crystal; space group; case; experiment; method; result
NiSc; Pm-3m, cubic; -; volume = 15.94 Å³/atom (diffraction); r²SCAN; average volume per atom 15.6 Å^3/atom
Sc3Co2Al4; P-6; spins ferromagnetic; -; PBEsol; magnetic moment per atom 0.06 Bohr magnetons per atom